Computed values

| Compound | Symmetry | Case | Theory | Remark | Result | expt. |
|---|---|---|---|---|---|---|
| Mg2SnGeN4 | Pmn21 | -1.5% uniaxial strain along [100] | PET-OMat-S+D3(BJ) (machine-learned potential) | - | atomic volume 12.7 Å^3/atom | - |
| orthorhombic Nb4AgPd | Cmmm, No. 65 | - | optB88-vdW | - | density of states within about 0.4 eV of the Fermi energy 0.693 states/eV per atom | - |
| tetragonal Ba2Sr2As2O | I4/mmm, No. 139 | - | MACE-MPA-0 (machine-learned potential) | - | min. optical phonon freq. at Γ (imag. as negative) 57.72 cm-1 | - |
| monoclinic Au2Ag3 | C2/m, No. 12 | - | rVV10 | doubtful: it includes the strain energy of another functional's geometry | formation energy per atom -0.04 eV/atom | - |
| tetragonal LiAgGa2Te4 | I-4, No. 82 | +3.6% strain along [110], no Poisson relaxation | GGA-PBEsol | - | calculated lowest direct bandgap 0.901 eV | - |
| tetragonal In3BN2P2 | P-4m2, No. 115 | - | MACE-MPA-0 (machine-learned potential) | - | atomic volume 17.0 Å^3/atom | - |
| Ta2W2Al | I4/mmm | - | GGA-PBEsol | - | bulk modulus 220 GPa | - |
| tetragonal MgLa2Y | P4mm, No. 99 | - | HISS+SOC | - | calculated bandgap 0.00 eV | - |
| beta-Sn | I4_1/amd, No. 141 | -3.6% strain along [100], no Poisson relaxation | GGA-PBEsol | doubtful | strain energy E_s 7.121 meV/atom | - |
| tetragonal Li5Cu3 | P4/mmm, No. 123 | in the Au5Cu3 lattice | GGA-PBEsol | - | calculated bandgap 0.00 eV | - |
| rhombohedral Pb7Se4Te3 | R3m, No. 160 | - | GGA-PBEsol | doubtful | directional harmonic mean hole mass ⟨1/m_h*⟩⁻¹ 0.111 m₀ | - |
| B19 TiAu | - | (100)-plane biaxial strain: -1% | PBEsol+DMFT | - | calculated bandgap 0.00 eV | - |
| rhombohedral MgAl4As4Se | R3m, No. 160 | - | TPSS | doubtful: it includes the strain energy of another functional's geometry | formation energy per atom -0.63 eV/atom | - |
| tetragonal ScZr2Al | I4/mmm, No. 139 | - | rev-vdW-DF2 | - | density of states within about 0.2 eV of the Fermi energy 1.040 states/eV per atom; ⟨v_F⟩ 3.244 10⁵ m/s | - |
| CaSnO3 | Cmcm | - | r2SCAN meta-GGA | - | static relative permittivity 12.5 | CaSnO3 (perovskite, Pnma): static permittivity = 14 (ceramic, 293 K, at 1 MHz) |
| trigonal NiSe2 | P-3m1, No. 164 | - | vdW-DF-cx | - | atomic volume 18.2 Å^3/atom | NiSe2 (Pa-3): volume = 17.67 Å³/atom (diffraction) |
| orthorhombic Mo2Ru2CoIrSi6 | Fmm2, No. 42 | +1.2% shear, axes [010] and [001] | GGA-PBEsol | without LO-TO splitting | highest-frequency Γ mode without LO–TO splitting 378 cm-1 | - |
| cubic ZnNi2Ga | Fm-3m, No. 225 | - | GGA-PBEsol | - | density of states within about 0.2 eV of the Fermi energy 0.542 states/eV per atom; ⟨v_F⟩ 5.893 10⁵ m/s | - |
| tetragonal Ta2Co | I4/mcm, No. 140 | (110)-plane biaxial strain: +1% | r2SCAN+SOC | - | atomic volume 15.4 Å^3/atom | unstrained Ta2Co (I4/mcm): volume = 15.49 Å³/atom (diffraction) |
| tetragonal ZrTa3Ge2 | I4mm, No. 107 | - | GGA-PBEsol | - | formation energy per atom -0.49 eV/atom | - |
| V2Al | I4/mmm | - | r2SCAN meta-GGA | - | elastic constant C13 103.4 GPa; elastic constant C33 249.3 GPa; elastic constant C44 124.6 GPa; Poisson's ratio ν_H in the Hill approximation 0.248; polycrystalline longitudinal elastic wave velocity v_l 7.572 km/s; S-wave velocity of the polycrystalline material 4.381 km/s | - |
| tetragonal AgZr6Al | P4/mmm, No. 123 | - | GGA-PBEsol | - | formation energy per atom -0.18 eV/atom | - |
| tetragonal CuCd2AlS4 | I-4, No. 82 | - | GGA-PBEsol | without LO-TO splitting | highest-frequency Γ mode without LO–TO splitting 432 cm-1 | - |
| rhombohedral Mg2Pb3S3Se2 | R-3m, No. 166 | (10-10)-plane biaxial strain: +1% | HSE06 hybrid DFT | - | a-axis length 4.037 angstrom; unit cell dimension c 51.15 angstrom; density ρ 6.319 g/cm³; average distance from each atom to its closest neighbor 2.809 angstrom; shortest bond length from S to its first coordination sphere 2.687 angstrom; largest S–ligand distance in the first coordination shell 2.993 angstrom | - |
| orthorhombic La4NiAl3 | Pmm2, No. 25 | - | GGA-PBEsol | - | atomic volume 26.4 Å^3/atom | - |
| CdI2-type NiO2 | - | - | DFT-LDA | - | calculated lowest direct bandgap 0.976 eV | - |
| cubic MgYAgCu | F-43m, No. 216 | - | HSE06 hybrid DFT | - | density of states within about 0.2 eV of the Fermi energy 0.665 states/eV per atom; ⟨v_F⟩ 5.718 10⁵ m/s | - |
| tetragonal AuCu3Zn4 | P4/mmm, No. 123 | +1.5% shear, axes [100] and [001] | GGA-PBEsol | - | min. optical phonon freq. at Γ (imag. as negative) 81.86 cm-1 | - |
| SnHf4O9 | C2 | - | r2SCAN+rVV10 | - | formation energy per atom -3.24 eV/atom | - |
| triclinic Cd2MgZn3Se6 | P1, No. 1 | - | r2SCAN+D3(BJ) | - | calculated lowest direct bandgap 1.760 eV | - |
| monoclinic SrH2PbO2BrCl | Cm, No. 8 | +3% strain along [100], no Poisson relaxation | r2SCAN meta-GGA | - | average distance from each atom to its closest neighbor 1.795 angstrom; shortest bond length from Sr to its first coordination sphere 2.493 angstrom; largest Sr–ligand distance in the first coordination shell 2.571 angstrom | - |
| In4P3Sb | Pmm2 | - | HSE06 hybrid DFT | - | a-axis length 4.283 angstrom; unit-cell parameter b 8.582 angstrom; unit cell dimension c 6.046 angstrom; density ρ 5.036 g/cm³; average distance from each atom to its closest neighbor 2.591 angstrom; average distance d_avg from In to the 4 nearest atoms 2.626 angstrom | - |